Computed values

When SrGeO3 (strontium germanate) (#221) is calculated with PBE+D3, the formation energy is -2.30 eV/atom. We ran DFT (r2SCAN) on beta-pyrochlore CsOs2O6 and found that its formation energy is -1.36 eV/atom. When Ba4B11O20F (#36) is calculated with rev-vdW-DF2, the formation energy is -2.83 eV/atom. When rutile-type iron(II) fluoride is calculated with MS2, the formation energy is -2.04 eV/atom. As measured, it has a formation enthalpy of -711.3 kJ/mol (298 K). When Ba3Gd2P4S16 (Pbcn) is calculated with DFT (PBEsol), the formation energy is -1.22 eV/atom. When akimotoite (magnesium metasilicate) is calculated with LAK, the formation energy is -2.90 eV/atom. Experiment gives it a formation enthalpy of -1490 kJ/mol (ilmenite, 298 K). We ran r2SCAN+U on alpha-manganese molybdate and found that its formation energy is -2.05 eV/atom. Experimentally, MnMoO4 (C2/m) has a formation enthalpy of -1192 kJ/mol (298 K). We ran DFT (LDA) on sphalerite zinc selenide and found that its formation energy is -0.67 eV/atom. Experimentally, ZnSe (F-43m) has a formation enthalpy of -163.2 kJ/mol, or -0.8457 eV/atom (298 K). We ran DFT (r2SCAN) on CsPbI2Br (#62) and found that its formation energy is -1.29 eV/atom. When GdAl2 (Fd-3m) is calculated with RPBE, the formation energy is -0.52 eV/atom. When tetragonal strontium tungstate is calculated with PBE+U, the formation energy is -2.79 eV/atom. In the lab, it shows a formation enthalpy of -1639 kJ/mol (298 K, Barin's thermochemical tables). We ran BLYP on ErPt3 (#221) and found that its formation energy is -1.11 eV/atom. As measured, ErPt3 (Pm-3m) has a formation enthalpy of -370 kJ/mol, or -0.97 eV per atom (give or take 0.019, by direct synthesis calorimetry). When MnGeO3 (Pbca) is calculated with hybrid DFT (HSE06), the formation energy is -1.85 eV/atom. We ran revPBE+D3 on 3C-silicon carbide and found that its formation energy is -0.32 eV/atom. When it is measured, the formation enthalpy is -62.7 kJ/mol, or -0.325 eV/atom (3C, 298 K). When Na2B8O13 (disodium octaborate) (#14) is calculated with r2SCANh, the formation energy is -2.59 eV/atom. In the lab, it shows a formation enthalpy of -5902.8 kJ/mol (298 K). We ran MS2 on L21 Ni2TaAl and found that its formation energy is -0.43 eV/atom.